Computed values

MACE-MPA-0 (machine-learned potential) predicts that Sc2Al3BN6 (No. 146) (+3% biaxial strain in the (0001) plane) has an atomic volume of 11.0 Å3/atom. BLYP gives La2CuIrAs2O2 (No. 115) a density of states within about 0.2 eV of the Fermi energy of 0.429 states/eV per atom. r2SCAN meta-GGA predicts that Sn3CdO4 (tin cadmium oxide) (No. 38) has a calculated band-gap energy of 0.00 eV. PET-OMat-S (machine-learned potential) gives Fe3Co2Pt4Ni3 (P2/m) an arithmetic mean of the Voigt and Reuss shear moduli of 93.72 GPa, a Hill-averaged Young's modulus of 231.8 GPa, a Poisson's ratio (Voigt–Reuss–Hill average) of 0.237, an isotropic aggregate V_P of 4.508 km s⁻¹, an aggregate shear-wave velocity V_S of 2.647 km s⁻¹ and a Debye temperature Θ_D from the average sound velocity of 373.0 K. r2SCAN meta-GGA gives Ti3NbMn4 intermetallic (No. 69) a density of states within about 0.4 eV of the Fermi energy of 1.071 states/eV per atom. PET-OMat-S (machine-learned potential) predicts that Pt3Ni5Ge3Si5 (Cm) (at 6 GPa) has an atomic volume of 13.5 Å3/atom. HSE06+D3 gives C8H6S2 (No. 14) (-1.5% uniaxial strain along [001]) an atomic volume of 11.9 Å3/atom. In experiments on unstrained C8H6S2 (P21/c), the volume is 11.00 Å³/atom (100 K, diffraction). SCAN+rVV10 predicts that MgNi2 (Fd-3m) has a density of states within about 0.2 eV of the Fermi energy of 0.903 states/eV per atom. r2SCAN meta-GGA predicts that lanthanum chromate(V) (No. 88) (on the lattice of LaMoO4) has a ⟨d_NN⟩ of 1.865 Å and an avg. NN distance at the Cr site (4 neighbors) of 1.731 Å. r2SCAN meta-GGA predicts that thortveitite-type Mg2As2O7 (C2/m) (+2% uniaxial strain along [010]) has a calculated direct band gap of 4.112 eV. GLLB-SC gives Ge3SiC4 (P-6m2) (+2% uniaxial strain along [11-20]) a CBM effective mass of 0.46 m_0. PET-OMat-S (machine-learned potential) gives ZrNi4Au4 (I4/mmm) (remark: without LO-TO splitting) a maximum zone-center phonon frequency (no LO-TO splitting) of 202 cm^-1. DFT (PBEsol) predicts that Ti3MoCo2Si2Ge (No. 6) has an atomic volume of 13.5 Å3/atom. DFT (PBEsol) gives BaGeV2O8 (No. 164) an atomic volume of 14.9 Å3/atom. vdW-DF2 gives Sb2SSeTe (No. 12) (remark: without LO-TO splitting) a maximum zone-center phonon frequency (no LO-TO splitting) of 187 cm^-1. MN12-SX predicts that TaPd (P4/nmm) (+3% biaxial strain in the (001) plane) has a calculated band-gap energy of 0.00 eV.